| Crystal | Symmetry | System | Method | Remark | V/N [Å^3/atom] | measured |
|---|---|---|---|---|---|---|
| orthorhombic Al2GaInAu4S8 | Amm2, orthorhombic | - | r²SCAN | - | 21.7 | - |
| 3R-MoSe2 | R3m, rhombohedral | -1% uniaxial deformation along [0001] | rev-vdW-DF2 | - | 20.3 | - |
| tetragonal Ir2FeMo | P4/mmm, tetragonal | +2.4% uniaxial deformation along [001] | r²SCAN | - | 13.6 | - |
| tetragonal Cu4Mg2CaSr | P4/mmm, tetragonal | -1% uniaxial deformation along [100] | r²SCAN | - | 19.7 | - |
| rhombohedral NaCl | R3m, rhombohedral | -3% equibiaxial strain in (11-20) | r²SCAN | - | 28.6 | unstrained NaCl (Fm-3m): volume = 22.42 Å³/atom (295 K, diffraction) |
| monoclinic Zn3Au2Sc2 | C2/m, monoclinic | - | r²SCAN | - | 17.6 | - |
| zinc-blende MgSe | F-43m | - | PBEsol+D3 | - | 25.9 | - |
| monoclinic BiAs3Se6 | P2_1/m, monoclinic | -1.5% equibiaxial strain in (001) | PET-MAD-S 1.6 (machine-learned potential) | - | 27.0 | - |
| hexagonal Ta3WTe8 | P-6m2, hexagonal | at p = 8 GPa | rev-vdW-DF2 | - | 23.2 | - |
| monoclinic Nb2CuO6 | C2/m, monoclinic | - | r²SCAN | not the ground state | 12.1 | Nb2CuO6 (Pbcn): volume = 11.26 Å³/atom (diffraction) |
| tetragonal InAu3Mg4 | P4/mmm, tetragonal | - | r²SCAN | - | 18.5 | - |
| TaPt2Ni | I4/mmm | +2% uniaxial strain along [001] | MACE-MPA-0 (machine-learned potential) | - | 14.9 | - |
| orthorhombic ZrSrO3 | Pnma, orthorhombic | +2.4% uniaxial deformation along [100] | PET-OMAD-S (machine-learned potential) | - | 13.8 | unstrained ZrSrO3 (Pnma): volume = 13.79 Å³/atom (diffraction) |
| NiCoSi4 | R-3m | - | MACE-MPA-0 (machine-learned potential) | - | 13.2 | - |
| monoclinic Ge3SnC4 | Pm, monoclinic | - | PBEsol | - | 14.0 | - |
| monoclinic Ge3Si4C3 | Cm, monoclinic | at p = 12 GPa | PBEsol | - | 12.8 | - |
| Zn2SO4 | P2/c | - | r2SCAN+D3(BJ) | - | 13.6 | - |
| tetragonal InFe2Ti2 | P4/mbm, tetragonal | - | PBEsol | - | 14.6 | - |
| BaPb2Hf3O9 | Cmmm | - | HSE06 | - | 14.1 | - |
| MgCuSTe | P4/mmm | at 4.5 GPa | PBEsol+D3(BJ) | - | 17.7 | - |
| PtPdSi2 | P21/m | +1.2% biaxial strain in the (010) plane | r²SCAN | - | 15.1 | - |
| monoclinic NiAu3Mo | C2/c, monoclinic | - | EAM (force field) | - | 16.0 | - |
| cubic Ru7Ir | Fm-3m, cubic | - | GFN1-xTB (tight binding) | - | 14.1 | - |
| tetragonal Cd4SSe2Te | I-42m, tetragonal | - | PBEsol | - | 28.7 | - |